Calculated properties

## Cu4 Pd5 V1(110) (P4/mmm, #123), film 8.5 angstroms in thickness
r²SCAN results
average nearest-neighbor distance ⟨d_NN⟩: 2.548 Å
slab thickness d between the centres of the outermost atoms: 6.675 Å
shortest interatomic distance: 2.500 Å

## trirutile MgBi2O6, O-site F (site 1 of 2), site fraction 1/24
SevenNet-l3i5 (machine-learned potential) results
energy of substitution: -2.17 eV

## Ag3 Au1 O6 (P1, #1)
HSE06 results
mean Au–neighbor distance (4 nearest neighbors): 1.985 Å

## Ca1 Ge3(101) (I4/mmm, #139), film 12.6 angstroms in thickness
vdW-DF3-opt1 results
remark: doubtful: it includes the strain energy of another functional's geometry
surface energy γ: 0.79 J/m2

## CaZnSi (P63/mmc), (11-20) surface, 6.3 Å film
SevenNet-0 (machine-learned potential) results
surface energy γ: 0.98 J/m2

## TiSe2O6 (R3)
optB86b-vdW results
calculated max. energy gap near E_F: 2.414 eV
calculated gap between the highest occupied and lowest unoccupied levels: 2.414 eV

## CoCu2Al4 (R-3m), (11-20) surface, 4.1 Å film
PBEsol results
remark: doubtful
DOS within ~0.2 eV of E_F: 0.682 states/eV per atom

## N2 W1 Zr1 (P-6m2, #187), Zr-site Bi, site fraction 1/8
r²SCAN results
DOS within ~0.4 eV of E_F: 0.406 states/eV per atom

## Hf1 La1 Rh2 (P4/mmm, #123), neutral La antisite on the Hf site, 32-atom supercell, referenced to the pure elements
HSE06 results
remark: doubtful: it includes the strain energy of another functional's geometry
ΔE_f: 1.23 eV

## HfTa2Al2 (P4/mbm), (100) surface, 10.7 Å film
r²SCAN results
DOS within ~0.2 eV of E_F: 0.837 states/eV per atom

## Ge1 Mo1 Si1 (P4/nmm, #129)
PBEsol results
DOS within ~0.2 eV of E_F: 0.132 states/eV per atom

## cubic Laves phase NbCr2
HSE12s results
DOS within ~0.4 eV of E_F: 0.661 states/eV per atom

## In1 Sn4 Sr1(010) (Immm, #71), film 10.5 angstroms in thickness
PET-OMAD-S (machine-learned potential) results
surface energy γ: 0.67 J/m2

## Mg3CdZn2S6 (Cm), neutral Mg vacancy (site 2 of 3), 36-atom cell, from the pure elements
PBEsol results
ΔE_f: 5.90 eV

## 2H-MoSe2 (P63/mmc), Pt substituting for Mo, 1 in 8
B1WC results
calculated max. energy gap near E_F: 0.847 eV
calculated gap between the highest occupied and lowest unoccupied levels: 0.847 eV
experimental value: undoped MoSe2 (2H, P63/mmc): band gap 1.14 eV (single crystal, 300 K, photoluminescence)

## Pb5 S6 Sn1 (P2/m, #10)
HSE06 results
volume: 26.2 Å3/atom

## B2 Co1 Fe3 (Fmm2, #42)
MACE-MPA-0 (machine-learned potential) results
bulk elastic modulus: 233 GPa

## Sn2 Zn1 (Fm-3m, #225), neutral Sn self-interstitial, 24-atom host supercell
r2SCAN+SOC results
remark: doubtful
DOS within ~0.4 eV of E_F: 0.447 states/eV per atom

## Co1 Fe1 Mn2 (Pmm2, #25), Fe-site Al, site fraction 1/8
LDA results
DOS within ~0.4 eV of E_F: 1.216 states/eV per atom

## Hf1 O10 Sc4 Ti1 (Amm2, #38)
TM results
remark: doubtful: it includes the strain energy of another functional's geometry
E_f: -3.52 eV atom⁻¹

## P3 Sb1 Sn2 Zn2 (C2, #5), Sb-site Se, site fraction 1/4
r2SCAN+D3(BJ)-ATM results
remark: doubtful: it includes the strain energy of another functional's geometry
energy of substitution: -0.20 eV

## Au2 Nb2 V1(001) (I4/mmm, #139), film 22.8 angstroms in thickness
BLYP results
work function φ: 4.49 eV

## As4 Bi1 La5 (I4/mmm, #139)
PET-OMat-S (machine-learned potential) results
remark: without LO-TO splitting
highest-frequency Γ mode without LO–TO splitting: 166 cm⁻¹

## Mg1 P1 Sn1 (P4/nmm, #129)
v2-sregTM results
DOS within ~0.2 eV of E_F: 0.236 states/eV per atom

## Nb6 Pd1 V1 (I4/mmm, #139)
PBEsol results
DOS within ~0.2 eV of E_F: 0.937 states/eV per atom

## In5 Pd1 Y3 (P-62m, #189)
r²SCAN results
volume: 24.0 Å3/atom

## As3 La8 Pt1 Te4 (R-3m, #166), neutral Te self-interstitial, 32-atom host supercell
optB88-vdW results
DOS within ~0.4 eV of E_F: 0.478 states/eV per atom

## Al2 Co3 Mg1(110) (P4/mmm, #123), film 6.1 angstroms in thickness
PBEsol+DMFT results
largest screened d-shell local moment in the paramagnetic phase: 0.551 Bohr magnetons
highest instantaneous on-site magnetic moment of the d electrons: 1.398 Bohr magnetons
m*/m_band: 1.959

## Pd5 Sn1 Y1 (P4/mmm, #123)
PET-OMAD-S (machine-learned potential) results
E_f: -0.69 eV atom⁻¹

## K1 O8 P2 Sb1 (R-3, #148)
HSE06 results
calculated max. energy gap near E_F: 5.162 eV
calculated gap between the highest occupied and lowest unoccupied levels: 5.162 eV

## Ca1 H6 Lu1 Na1 (P-6, #174), neutral interstitial He, 27-atom supercell, referenced to the pure elements
r2SCAN+rVV10 results
ΔE_f: 0.77 eV

## Cu3Al4 (R-3m), (11-20) surface, 4.2 Å film
PBEsol results
work function φ: 4.47 eV